First-principles data

With HSE, we obtain for orthorhombic InMgF5 in Immm a mean atomic volume of 13.8 Å³/atom.
Calculations on trigonal SnTlSbBr6 in P312 (-3.6% biaxial strain in the (0001) plane) with r²SCAN yield a mean atomic volume of 37.8 Å³/atom.
Calculations on tetragonal W5Ti4 in I4/mmm (+3.6% uniaxial strain along [100]) with r²SCAN yield a mean atomic volume of 16.3 Å³/atom.
With CHGNet 0.3.0 (machine-learned potential), we obtain for anti-CdI2-type Ti2O in P-3m1 (-1% uniaxial strain along [1-100]) a mean atomic volume of 12.5 Å³/atom.
With BEEF-vdW, we obtain for trigonal Al2CrTi3C2 in P3m1 a mean atomic volume of 13.2 Å³/atom.
Calculations on monoclinic SnIr in P2_1/c with HSE12s yield a mean atomic volume of 17.3 Å³/atom. In the lab, SnIr (P63/mmc) shows a volume of 19.05 Å³/atom (diffraction).
Calculations on In2BiSe in P4/mmm with PET-OMat-S (machine-learned potential) yield a mean atomic volume of 29.1 Å³/atom.
Calculations on CaYSe2 in R-3m (+1.5% biaxial strain in the (0001) plane) with GGA-PBEsol yield a mean atomic volume of 24.2 Å³/atom.
Calculations on WOBr4 in I4 (-2.25% biaxial strain in the (001) plane) with rev-vdW-DF2 yield a mean atomic volume of 25.2 Å³/atom.
With Stillinger-Weber (force field), we obtain for Cd4SeSTe2 in Aem2 a mean atomic volume of 29.9 Å³/atom.
Calculations on orthorhombic Bi3Sc4Te in Cmmm with GGA-PBEsol yield a mean atomic volume of 25.7 Å³/atom.
With r²SCAN, we obtain for orthorhombic MoTaCr2C4 in Pmm2 (-0.75% uniaxial strain along [010]) a mean atomic volume of 9.6 Å³/atom.
With MACE-MPA-0 (machine-learned potential), we obtain for PbGe5 in P21/m a mean atomic volume of 26.0 Å³/atom.
With r²SCAN, we obtain for SrAg2S2 in I41/amd (-0.75% uniaxial strain along [100]) a mean atomic volume of 23.8 Å³/atom.
With GGA-PBEsol, we obtain for triclinic Hg2ZnAu2Y2 in P-1 (P-1 order with 75% unlike pairs) a mean atomic volume of 21.0 Å³/atom.
With HSE, we obtain for monoclinic ordered Ba0.5Sr0.5O2 in C2/m (at 12 GPa) a mean atomic volume of 13.7 Å³/atom.